First-principles data

formula	symmetry	system	method	remark	result	measured
Pt2Cs(1 0 0) surface	Fd-3m	a different cut	DFT-PBE	-	surface energy 0.4 J m⁻²	-
Ni10Pd2Sn3Te2	I4mm	-	DFT (r2SCAN)	-	ρ 9.47 g/cc; decomposition energy ΔEd (compound minus competing phases) 64 meV atom⁻¹; cohesive energy per atom 4.22 eV atom⁻¹; density of states at the Fermi energy 0.43 per eV per atom	-
YRhPb	P-62m	-	DFT-PBE	-	ρ 9.94 g/cc; decomposition energy ΔEd (compound minus competing phases) -82 meV atom⁻¹; cohesive energy per atom 4.94 eV atom⁻¹; density of states at the Fermi energy 0.67 per eV per atom	-
AlBa3P3	Cmce	-	r²SCAN+rVV10	-	ρ 4.17 g/cc; decomposition energy ΔEd (compound minus competing phases) -35 meV atom⁻¹; cohesive energy per atom 4.26 eV atom⁻¹	-
SnS with 10^18.8 sodium dopant atoms per cubic centimetre, synthesized at 400 °C with the anion share set to 0.9	-	-	VASP (PBEsol with hybrid band edges)	an upper limit	common logarithm of the compensating charge per cubic centimetre 12	-
BiWO4Cl	P4/nmm	-	HSE06+D3	-	computed bandgap energy 2.1 eV	-
Al2Ir2Ca	P4/nmm	-	DFT-PBE	-	ρ 8.63 g/cc; cohesive energy per atom 5.44 eV atom⁻¹; density of states at the Fermi energy 0.35 per eV per atom	-
ThY3N4	Pm-3m	-	DFT (r2SCAN)	-	magnetization M 0.0 μB per atom	-
PtCs3H5	P4/mbm	-	DFT (r2SCAN)	-	average volume per atom 23 Å^3/atom	-
ZnCuBr3	C222	Se substituting for Br (SeBr)	r²SCAN+rVV10, against HSE06's band edges	-	defect acceptor level above the valence band edge 1.45 eV; ionization energy of the deepest defect level, measured from the nearer band edge 1.45 eV	-
ZrO2: monoclinic ZrO2 with 1 C, 1 N and 1 H added, and 1 O removed, structure cbaa3e	-	-	our DFT code (PBEsol)	-	E_rel (start = 0) -1.71 eV	-
Sr3Ca3IrPt2	P-62m	-	BEEF-vdW	-	ΔEf -0.6 eV atom⁻¹	-
RhThGeSi2	I4mm	-	DFT (r2SCAN)	-	ΔEf -0.8 eV atom⁻¹	-
LaRh4In4	P4/nmm	-	DFT (r2SCAN)	-	ΔEf -0.6 eV atom⁻¹	-
SrO	P63/mmc	-	DFT (r2SCAN)	-	average volume per atom 20 Å^3/atom	SrO (Fm-3m): volume = 17.19 Å³/atom (298 K, diffraction)
In2O3: In2O3 with 1 F and 2 H added, structure f8e3c7	-	-	DFT (r2SCAN)	-	E_rel (start = 0) -0.97 eV	-
RaO2H2(1 0 1) surface	C2	-	r²SCAN+rVV10	-	surface energy 0.2 J m⁻²	-
Rh3Te8	R-3	-	DFT (r2SCAN)	-	magnetization M 0.0 μB per atom	-
LaInF6	P21/m	-	r²SCAN+rVV10	-	average volume per atom 14 Å^3/atom	-
Ni3Sc	R-3m	-	DFT (r2SCAN)	-	largest atom-resolved magnetic moment 0.34 μB; net magnetization 0.15 T; spin polarization ratio at the Fermi energy (absolute value) 45 %; energy advantage of parallel spin alignment over the best alternative arrangement 8 meV per magnetic atom	-
PdNbSi	Pnma	-	DFT (r2SCAN)	-	average volume per atom 15 Å^3/atom	-
0.8 µm of AlGaP2, doped to 1e16 cm⁻³	-	-	VASP (PBE)	an upper limit	log10 of the tunneling current at the breakdown voltage -20 A/cm²	-
AlTi2N MAX phase(0001) surface	-	-	r²SCAN+rVV10	-	surface energy 2.6 J m⁻²	-
Sn2Ir2Cs	I4/mmm	-	DFT (r2SCAN)	-	magnetization M 0.0 μB per atom	-
Al2GeSe4	P1	-	hybrid DFT (HSE06)	-	computed minimum vertical gap between the valence and conduction bands 2.64 eV	-
VSb2	I4/mcm	-	DFT-PBE	-	ρ 8.00 g/cc; decomposition energy ΔEd (compound minus competing phases) 36 meV atom⁻¹; cohesive energy per atom 3.65 eV atom⁻¹; density of states at the Fermi energy 0.92 per eV per atom	-
alpha-zirconium nitride chloride(0 0 1) surface	Pmmn	-	r²SCAN+rVV10	-	semilocal EA 4.52 eV; E_vac − E_VBM (semilocal DFT) 6.73 eV	-
aluminum on the (110) surface of silicon	-	-	our DFT code (LDA)	-	n-type SBH 1.07 eV; work of separation W_sep 2.45 J m⁻²; pinning parameter S 0.097	Al on Si: Schottky barrier for electrons = 0.72 eV (single crystal, (111) face, n-type, I-V)
MoTaLi3N4	R3m	-	DFT (r2SCAN)	-	ρ 6.83 g/cc; cohesive energy per atom 5.07 eV atom⁻¹; density of states at the Fermi energy 0.148 per eV per atom	-
Sn4Ir4Cs3	I-43m	-	r²SCAN+rVV10	-	ΔEf 0.0 eV atom⁻¹	-
Si: the Si(001) surface with 3 O and 1 H added, structure 844ce3	-	-	DFT (r2SCAN)	-	E_rel (start = 0) -8.89 eV	-
RhNa3F6	P21/c	-	r²SCAN+rVV10	-	magnetization M 0.0 μB per atom	-